First-principles data

Be<sub>2</sub>F<sub>5</sub>Rb [#150]; HSE06; computed VBM–CBM gap 9.49 eV
α-GeTe [R3m]; HSE06; computed VBM–CBM gap 0.78 eV; vs measured: band gap 0.6 eV (distorted rock salt)
AlSbSe<sub>2</sub>Zn<sub>2</sub> [#44]; HSE06; computed VBM–CBM gap 1.72 eV
BrH<sub>2</sub>I<sub>2</sub>Rb [#44]; HSE06; computed VBM–CBM gap 5.51 eV
loellingite iron diarsenide; HSE06; computed VBM–CBM gap 1.31 eV; vs measured: band gap 0.2 eV (marcasite)
CsBrF [I4/mmm]; GW (G0W0 from r²SCAN); computed VBM–CBM gap 5.70 eV
LiTh3AsO5 [P4/nmm]; r²SCAN; computed VBM–CBM gap 1.25 eV
CaMgN<sub>2</sub>Zn [#164]; HSE06; computed VBM–CBM gap 2.41 eV; vs measured: CaMgN2Zn (alloy, P-3m1): band gap 2.45 eV (300 K, band-to-band photoluminescence peak)